When InKP₂S₇ (C2, No. 5) ((010) plane strained biaxially by +3%) is calculated with DFT (r2SCAN), the mean atomic volume is 26.7 Å^3/atom. When unstrained InKP2S7 (C2) is measured, the volume is 24.74 Å³/atom (diffraction).

We ran DFT (PBEsol) on WMoB4 (P-6m2) and found that its average DOS within approximately ±0.4 eV of the Fermi level is 0.285 states/eV per atom and its total energy with respect to the P-3m1 configuration with 14% unlike-atom pairs is 1.332 meV per atom.

We ran DFT (PBEsol) on MgCdTe2 (P3m1) (at 2 GPa) and found that its frequency of the lowest Γ-point optical mode (negative values denote imaginary frequencies) is 26.74 cm-1, its average electronic part of the relative permittivity is 6.884 and its mean long-wavelength refractive index is 2.624.

We ran DFT (PBEsol) on MnTe (P6₃/mmc, No. 194) and found that its mean atomic volume is 21.5 Å^3/atom. When it is measured, the volume is 25.25 Å³/atom (diffraction).

We ran DFT (PBE) on CaSO₄ (F-43m, No. 216) (-1% axial strain in the [111] direction) (remark: without LO-TO splitting) and found that its ω_max(Γ) is 1060 cm-1. As measured, unstrained CaSO4 (Cmcm) has a highest zone-centre phonon of 1160 cm⁻¹ (Raman).

We ran SevenNet-0 (machine-learned potential) on NbZrSr₂O₆ (P4/mmm, No. 123) (remark: without LO-TO splitting) and found that its ω_max(Γ) is 670 cm-1.

We ran vdW-DF2 on SnMgO₂ (P4mm, No. 99) and found that its formation energy from the elements is -2.03 eV/atom.

We ran DFT (PBEsol) on MnTiCa₂O₆ (Fm-3m, No. 225) (remark: not the ground state) and found that its density is 4.308 g/cm3, its mean NN distance is 2.025 angstrom, its lattice parameter along the a axis is 7.548 angstrom and its mean distance d_avg of the 12 nearest atoms from the Ca site is 2.669 angstrom.

We ran MEAM (force field) on NiCo₂Fe₂ (R3m, No. 160) (-1.5% axial strain in the [11-20] direction) and found that its mean atomic volume is 11.3 Å^3/atom.

When InSc₆YN₈ (Pm, No. 6) is calculated with DFT (LDA), the mean atomic volume is 11.5 Å^3/atom.

We ran rigid-ion Morse (force field) on MgZn2O3 (P3m1) (P3m1 order with 17% unlike pairs) and found that its mean atomic volume is 11.8 Å^3/atom.

We ran PET-MAD-S 1.6 (machine-learned potential) on LaFeSi (P4/nmm) (at 5 GPa) and found that its mean atomic volume is 18.1 Å^3/atom.

We ran DFT (PBEsol) on rock-salt ScSe (Fm-3m, No. 225) and found that its average DOS within approximately ±0.2 eV of the Fermi level is 0.635 states/eV per atom and its Fermi velocity averaged over the Fermi surface is 6.317 10⁵ m/s.

We ran DFT (PBEsol) on MgLiSb (P4/nmm, No. 129) and found that its formation energy from the elements is -0.52 eV/atom.

We ran vdW-DF on L10 PtCo and found that its magnetic moment per atom is 1.15 μB/atom. When it is measured, the net moment is 1.2 μB/atom.

When NiKSi₂O₆ (C2/c, No. 15) is calculated with DFT (r2SCAN), the calculated band gap on the k-point mesh, which may exceed the true gap (0 if below 0.1 eV) is 0.00 eV.

We ran r²SCAN+rVV10 on RuCr₃CN₃ (P3m1, No. 156) (using the Mo₃RuCN₃ cell parameters) and found that its average DOS within approximately ±0.2 eV of the Fermi level is 0.475 states/eV per atom, its spin polarization near E_F is 36.56 % and its maximum spin magnetic moment on a single atom is 1.868 μ_B.

We ran r²SCAN+D3(BJ) on AlPS₄ (I222, No. 23) (+2.4% biaxial strain parallel to (001), zero out-of-plane strain) and found that its calculated minimum vertical band gap is 3.066 eV.

We ran PET-OMAD-S (machine-learned potential) on Cd₂SnSe₃ (I4/mmm, No. 139) ((100) plane strained biaxially by -1.2%) and found that its mean atomic volume is 23.3 Å^3/atom.

When ZrHfSr₂O₆ (P4/mmm, No. 123) (at 6 GPa) is calculated with PBE0@PBE, the calculated minimum vertical band gap is 6.415 eV.

We ran SevenNet-l3i5 (machine-learned potential) on Zr₂HfSiO₈ (Pmmm, No. 47) (remark: without LO-TO splitting) and found that its ω_max(Γ) is 860 cm-1.

When Ge2SbGaTe5 (P3m1) (-1.6% biaxial strain in the (0001) plane) is calculated with DFT (LDA), the average DOS within approximately ±0.2 eV of the Fermi level is 0.324 states/eV per atom.

When SnTiBa₂O₆ (P4/mmm, No. 123) ((100) plane strained biaxially by -2.4%) is calculated with DFT (r2SCAN) (remark: doubtful), the average electron effective mass is 0.72 m0.

We ran DFT (r2SCAN) on Ba2SrTi3O9 (P4/mmm) (-0.5% uniaxial strain along [001]) and found that its ΔE vs. the undeformed cell is 0.265 meV per atom and its applied uniaxial stress (σ > 0 for tension) is -1.368 GPa.

When In₂CuAgSe₄ (Aem2, No. 39) is calculated with DFT (PBE), the E − E(I-4 ordering) is 27.23 meV per atom.

We ran MACE-MPA-0 (machine-learned potential) on GeSe (P6₃mc, No. 186) (remark: doubtful: it includes the strain energy of another functional's geometry) and found that its formation energy from the elements is -0.10 eV/atom. Experimentally, GeSe (Pnma) has a formation enthalpy of -50.3 kJ/mol (298.15 K).

When In₈Se₇S (Pm, No. 6) is calculated with DFT (LDA) (remark: doubtful: the gap is so narrow that the bands may be inverted), the orientationally averaged effective hole mass (harmonic average) is 0.090 m0.

When zinc-blende GaSb (F-43m, No. 216) (using the AlSb cell parameters) is calculated with DFT (PBE), the polycrystalline longitudinal elastic wave velocity v_l is 3.959 km/s, the transverse wave speed c_T in a polycrystalline solid is 2.317 km/s and the Debye temperature derived from elastic moduli is 245.9 K. When unstrained GaSb (F-43m) is measured, the longitudinal speed of sound is 4.26 km/s (298 K) and the transverse speed of sound is 2.52 km/s. When unstrained GaSb (zincblende, F-43m) is measured, the Debye temperature is 266 K (300 K).

When Ir₂La (Fd-3m, No. 227) (+2.4% axial strain in the [110] direction) is calculated with DFT (PBEsol), the average DOS within approximately ±0.2 eV of the Fermi level is 0.559 states/eV per atom, the ΔE vs. the undeformed cell is 6.573 meV per atom and the applied uniaxial stress (σ > 0 for tension) is 4.625 GPa.

We ran DFT (PBEsol) on SnMg₆As (Amm2, No. 38) and found that its calculated electronic band gap is 0.00 eV.

We ran DFT (PBE) on MgHgW2O8 (P2) (remark: doubtful: it includes the strain energy of another functional's geometry) and found that its formation energy from the elements is -1.99 eV/atom.

We ran PET-OMAD-S (machine-learned potential) on ZrHfSi₂O₈ (C222, No. 21) (-1% axial strain in the [100] direction) and found that its ΔE vs. the undeformed cell is 0.688 meV per atom and its applied uniaxial stress (σ > 0 for tension) is -1.914 GPa.